DFT results

crystal; symmetry; case; theory; calculated VBM–CBM gap [eV]; experiment
cubic Na3SbSe4; I-43m; +2.4% biaxial strain in the (001) plane; HSE; 1.90; -
monoclinic GaAlO3; C2/m; -3% biaxial strain in the (001) plane; vdW-DF2; 3.78; GaAlO3 (alloy, R-3c): band gap 6.45 eV (film, XPS energy-loss onset)
LuY; R-3m; -; GGA-PBEsol; 0.00; -
h-BN; P63/mmc; +1.2% biaxial strain in the (0001) plane; r²SCANh; 4.76; unstrained BN (h-BN, P63/mmc): band gap 5.9 eV (approximate)